Calculated properties

niobium monophosphide (NbP) (I4_1md, #109), under an applied pressure of 6 GPa by GGA-PBEsol => bulk elastic modulus 228 GPa [experiment: NbP (I41md) at ambient pressure: bulk modulus 207 GPa (synchrotron XRD in a diamond anvil cell)]
Al3InP4 (P-43m) by PET-OMAD-S (machine-learned potential) => bulk elastic modulus 78 GPa
Sr2N (R-3m) by PET-OMAD-S (machine-learned potential) => bulk elastic modulus 15 GPa [experiment: bulk modulus 33 GPa (synchrotron powder XRD in a diamond-anvil cell at room temperature)]
AlBaGeH (P3m1, #156) by GGA-PBEsol => bulk elastic modulus 51 GPa